Br6Cs2GaLi in No. 123; PBEsol; ΔH_f: -1.5 eV per atom
Al3LaNi in No. 107; r2SCAN; calculated electronic band gap: 0.0 eV
HfO2 in P42/nmc; PBE (remark: without LO-TO splitting); maximum zone-center phonon frequency (no LO-TO splitting): 651 cm⁻¹; vs experimental value: HfO2 (P21/c): highest zone-centre phonon = 773 cm⁻¹ (Raman scattering)
GeSiCSn in Pmm2; PBEsol; ΔH_f: 0.4 eV per atom